First-principles data

Al₅P₄As (100) surface in Imm2, #44, 3.9 Å thick by PBE+D3(BJ) -> electron affinity 3.71 eV
CuPt-ordered InAlP2 in R3m, (11-20) surface, 4.0 Å film by DFT (PBE) -> electron affinity 3.85 eV
InAlO₃ (010) surface in Cc, #9, 6.1 Å thick by HSE06@PBE -> electron affinity 4.09 eV
Sc₂GaN₃ (101̄0) surface in P3̄m1, #164, 8.2 Å thick by DFT (PBE) -> electron affinity 3.44 eV
Y2Cl3 in C2/m, (010) surface, 3.8 Å film by DFT (PBE) -> electron affinity 2.85 eV
Bi2Sb2Se3Te3 in C2/m, sheet, 2 layers by PBEsol+D3 -> electron affinity 4.68 eV
In₂AlGaSe₂Te₂ in Pm, #6, freestanding sheet, number of layers: 2 by HSE06@PBE (remark: doubtful) -> electron affinity 4.60 eV
tungstenite (WS₂) in P6₃/mmc, #194, freestanding sheet, layer count 1 by DFT (r2SCAN) -> electron affinity 3.87 eV [observed: WS2 (R3m): electron affinity = 3.62 eV (film, 1 layer, inverse photoemission with UPS)]
SnPtSSe3 in Pm, sheet, 2 layers by DFT (PBEsol) (remark: doubtful) -> electron affinity 4.52 eV
BN in P6̄m2, #187, freestanding sheet, number of layers: 2 by rSCAN (remark: doubtful) -> electron affinity 1.09 eV [observed: BN (cubic, F-43m): electron affinity = -0.3 eV]
1T-HfS₂, freestanding sheet, number of layers: 2 by optB88-vdW -> electron affinity 5.39 eV
CaMg2Bi2, (11-20) film, about 10 Å thick by DFT-LDA -> electron affinity 3.77 eV
ilmenite-type KSbO₃ (101̄1) surface, 13.6 Å thick by DFT (r2SCAN) -> electron affinity 1.81 eV
Zn3SSe2 in Cmc21, (100) surface, 5.9 Å film by DFT (r2SCAN) -> electron affinity 3.38 eV
Ga₂TeSe, freestanding sheet by HSE03 (remark: doubtful) -> electron affinity 4.15 eV
Sn2AsBr in Pmn21, sheet, 2 layers by HSE03 -> electron affinity 4.61 eV
Ba₂ZnMoO₆ (110) surface in Fm3̄m, #225, 11.6 Å thick by DFT (PBEsol) -> electron affinity 3.29 eV
Sb₂SeTe₂ in R3m, #160, freestanding sheet, number of layers: 2 by PBE+D3(BJ) (remark: doubtful) -> electron affinity 4.88 eV
TiO₂, thin film exposing the (001) face, approximately 9 Å thick, with Se on the outermost O sites by RPBE -> electron affinity 4.89 eV
Sr₂HfO₄ (010) surface in Pbam, #55, 15.5 Å thick by DFT (PBE) -> electron affinity 1.50 eV
Sn₂PtS₃Se₃ in Cm, #8, freestanding sheet, number of layers: 2 by r2SCAN+rVV10 (remark: doubtful) -> electron affinity 4.88 eV
rutile SnO2 in P42/mnm, (001) surface, 8.0 Å film by HSE06@PBE -> electron affinity 5.69 eV [observed: SnO2 (P42/mnm): electron affinity = 4.8 eV]
wurtzite InN (101̄0) surface in P6₃mc, #186, 6.1 Å thick by DFT (r2SCAN) -> electron affinity 4.49 eV [observed: InN (P63mc): electron affinity = 5.8 eV (approximate)]
Pt₂SSe₃ (010) surface in Cm, #8, 3.7 Å thick by DFT (PBEsol) -> electron affinity 4.27 eV
Pt₂Se₃Te in P3m1, #156, freestanding sheet, layer count 1 by DFT-LDA (remark: doubtful) -> electron affinity 5.16 eV
ZrTiP₂Cl₂ in Pm, #6, freestanding sheet, number of layers: 2 by r2SCAN+D3(BJ) (remark: doubtful) -> electron affinity 5.32 eV
2H-ZnS (112̄0) surface, 3.8 Å thick by HSE06@PBE -> electron affinity 2.95 eV [observed: ZnS (phase not stated): electron affinity = 3.9 eV (300 K)]
red ZnP₂ (001) surface, 13.8 Å thick by DFT (PBE) -> electron affinity 3.49 eV
MgS, (001) film, about 10 Å thick, with Ca for the outermost Mg by DFT (PBE) -> electron affinity 1.96 eV
MgGeN₂ (112̄0) surface in P3m1, #156, 6.4 Å thick by SCAN -> electron affinity 3.97 eV
SnPbSe₂, freestanding sheet by DFT (PBE) (remark: doubtful) -> electron affinity 3.08 eV
InGaS₂ in P3̄m1, #164, freestanding sheet, layer count 1 by HSE06@PBE (remark: doubtful) -> electron affinity 3.83 eV